Compound & Symmetry & Case & Functional & Remark & Result & observed \\
\hline
InGaSSe & P3m1, #156 & - & PBE+D3(BJ)-ATM & - & V/N 25.4 Å³/atom & - \\
Mn$_2$S$_3$ (manganese(III) sulfide) & R$\bar{3}$c, #167 & - & GGA-PBEsol & - & formation energy -0.66 eV/atom & - \\
SrAl$_2$SnO$_6$ & R32, #155 & - & LAK & doubtful: it includes the strain energy of another functional's geometry & formation energy -2.71 eV/atom & - \\
NiCuAl$_5$ & R3m, #160 & - & AM05 & - & average DOS within approximately ±0.2 eV of the Fermi level 0.362 states/eV per atom & - \\
ReO3-type tungsten trioxide & - & - & GGA-PBE & doubtful & minimum optical phonon frequency ω$_{min}$ at the Γ point (imaginary modes negative) -298.4 cm⁻¹ & - \\
La2RuInO6 & Fm-3m & - & SevenNet-l3i5 (machine-learned potential) & - & V/N 13.7 Å³/atom & - \\
Mo$_4$RuCo & R$\bar{3}$m, #166 & - & PET-OMat-S (machine-learned potential) & - & V/N 16.4 Å³/atom & - \\
TaWC2 & R-3m & +1.2% uniaxial strain along [1-100] & GGA-PBE & - & lattice parameter along the a axis 3.161 Å; unit-cell edge length c 15.25 Å; mass density 14.79 g/cm^3; mean nearest-neighbor separation 2.210 Å; minimum distance from Ta to its nearest neighbors 2.225 Å; maximum distance from Ta to its first-shell neighbors 2.236 Å & - \\
W$_2$Mo$_2$S$_3$Se$_5$ & Cm, #8 & +1% (100) biaxial strain & r2SCAN+D3(BJ) & - & direction-averaged hole mass m$_h$ (harmonic mean) 0.772 m_e; E$_{strained}$ − E$_{unstrained}$ 2.916 meV/atom; mean in-plane stress (negative in compression) 2.477 GPa & - \\
BN (boron nitride) & Fmm2, #42 & - & GGA-PBE & doubtful: it includes the strain energy of another functional's geometry & energy difference ΔE with respect to the P63/mmc phase -0.36 meV/atom & - \\
MgTe$_3$ & P$\bar{4}$2$_1$m, #113 & - & GGA-PBE & - & minimum optical phonon frequency ω$_{min}$ at the Γ point (imaginary modes negative) 31.55 cm⁻¹ & - \\
IrSn$_2$ & Fm$\bar{3}$m, #225 & - & PW91 & - & V/N 22.5 Å³/atom & volume 21.22 Å³/atom (diffraction) \\
wurtzite InN & P63mc & +1% biaxial strain in the (10-10) plane & SevenNet-l3i5+D3(BJ) (machine-learned potential) & - & E$_{strained}$ − E$_{unstrained}$ 2.018 meV/atom; mean in-plane stress (negative in compression) 2.035 GPa & - \\
GeHg$_2$SnO$_5$ & P3m1, #156 & pressure: 1.5 GPa & r2SCAN+D3(BJ) & - & average DOS within approximately ±0.2 eV of the Fermi level 0.159 states/eV per atom & - \\
GeSiO$_4$ & Cmmm, #65 & pressure: 3 GPa & PET-OMAD-S (machine-learned potential) & - & V/N 8.5 Å³/atom & - \\
RhCo & P-6m2 & +1% biaxial strain in the (0001) plane & GGA-PBEsol & - & average DOS within approximately ±0.2 eV of the Fermi level 1.189 states/eV per atom; mean carrier speed at the Fermi energy 3.396 10⁵ m/s; spin polarization around the Fermi energy -5.37 %; largest on-site spin moment 1.933 μ_B; E$_{strained}$ − E$_{unstrained}$ 3.858 meV/atom; mean in-plane stress (negative in compression) 4.988 GPa & - \\
2H-SiC & P63mc & -0.5% biaxial strain in the (0001) plane & GW (G0W0 from LDA) & - & calculated E$_g$ 3.15 eV & unstrained SiC (2H, P63mc): band gap 3.2 eV \\
In$_6$N$_5$P & P3m1, #156 & - & PET-MAD-S 1.6 (machine-learned potential) & without LO-TO splitting & highest phonon wavenumber at q = 0 (without LO–TO splitting) 576 cm⁻¹ & - \\
Fe$_3$Co$_5$ & Pmm2, #25 & +0.8% (010) biaxial strain & GGA-PBEsol & doubtful & V/N 10.2 Å³/atom & - \\
ScGe2SbS5 & - & sheet, +2% biaxial strain in its plane & HSE & - & calculated minimum direct energy gap 1.182 eV & - \\
MgHgZn$_2$ & Fm$\bar{3}$m, #225 & - & PET-OMat-S (machine-learned potential) & - & minimum optical phonon frequency ω$_{min}$ at the Γ point (imaginary modes negative) 83.26 cm⁻¹ & - \\
CGeSi4 & P3m1 & - & rSCAN & doubtful & average DOS within approximately ±0.2 eV of the Fermi level 0.062 states/eV per atom & - \\
PbSnO2Se & P4/mmm & - & GGA-PBE & - & V/N 19.0 Å³/atom & - \\
tetragonal strontium hafnate & - & - & WC & - & energy difference ΔE with respect to the Pm$\bar{3}$m phase -30.86 meV/atom & - \\
BaSrTi$_2$O$_6$ (BST50) & Pm, #6 & - & RPBE & - & calculated E$_g$ 2.42 eV & BaSrTi2O6 (alloy, Pm-3m): band gap 3.46 eV (film, optical absorption edge) \\
SnGe & Imm2 & -2% uniaxial strain along [010] & r²SCAN & - & maximum distance from Ge to its first-shell neighbors 2.650 Å; mean transverse strain ε$_{trans}$ 0.470 % & - \\
LaScAl2O6 & Imm2 & - & WC & - & V/N 10.3 Å³/atom & - \\
CsHgIBr$_2$ & P4/mmm, #123 & - & PET-OMAD-S (machine-learned potential) & - & elastic constant C$_{44}$ 8.83 GPa; polycrystalline Poisson's ratio ν (Hill average) 0.309; longitudinal wave velocity of the polycrystalline aggregate 2.658 km/s; transverse elastic wave velocity in the polycrystal 1.397 km/s; Debye characteristic temperature from elastic data 140.3 K & - \\
Ti4C3 & R3m & - & GFN1-xTB (tight binding) & - & V/N 11.1 Å³/atom & - \\
GaAl$_3$N$_4$ & Pm, #6 & -2% (010) biaxial strain & GGA-PBEsol & - & V/N 10.4 Å³/atom & - \\
SrPd2Ge2 & I4/mmm & at 8 GPa & DFT-LDA & - & lattice parameter along the a axis 4.199 Å; unit-cell edge length c 9.996 Å; mass density 8.398 g/cm^3; mean nearest-neighbor separation 2.603 Å; mean distance between the germanium site and the 5 closest atoms 2.455 Å & SrPd2Ge2 (ThCr2Si2 type, I4/mmm) at ambient pressure: a = 4.42, c = 10.104 Å (X-ray powder diffraction) \\
Mo$_3$Ru$_3$Al$_5$ & Cm, #8 & +2.4% (001) biaxial strain & GGA-PBEsol & - & maximum distance from Ru to its first-shell neighbors 2.905 Å; out-of-plane strain ε$_⊥$ for the (001) orientation -2.646 % & - \\